First-principles data

Crystal  Symmetry  Functional  Cell volume per atom [Å³/atom]  measured
Ni3CuAl3  R3m  PET-OMat-S (machine-learned potential)  12.8  -
Hf4 Pd1 Rh1  Cmmm  r²SCAN  18.9  -
Ag3 In1 O8 P2  C2/m  MACE-MPA-0 (machine-learned potential)  13.4  -
Al5 V1  P6_322  r2SCAN+D3(BJ)  14.8  -
Ca1 La2 Te3  P-3m1  r2SCAN+SOC  33.7  -
Ag1 Bi1 P2 Se6  R-3  r2SCAN+rVV10  25.7  volume = 25.30 Å³/atom (293 K, diffraction)
Ga3AlP2Sb2  Pm  PET-OMat-S (machine-learned potential)  25.1  -
Rb2InBiBrCl5  P1  PBEsol  34.9  -
Cd1 Se2 Te3 Zn4  R3m  Stillinger-Weber (force field)  26.9  -
Pd2 V1  Immm  SevenNet-0 (machine-learned potential)  14.6  volume = 14.18 Å³/atom (diffraction)
F6 Fe1 Li1 Ra1  P312  r²SCAN  15.3  -
Sn4Cd2Te3S3  Amm2  r²SCAN  27.5  -
S1 Se3 Sn2  P2/m  rev-vdW-DF2  25.5  -
Co8 Fe2 Ni5 Pd1  Cm  r²SCAN  11.1  -
CoPSe  Pbca  PBEsol  14.2  -
PdNiF6  R-3  MACE-MPA-0 (machine-learned potential)  12.8  -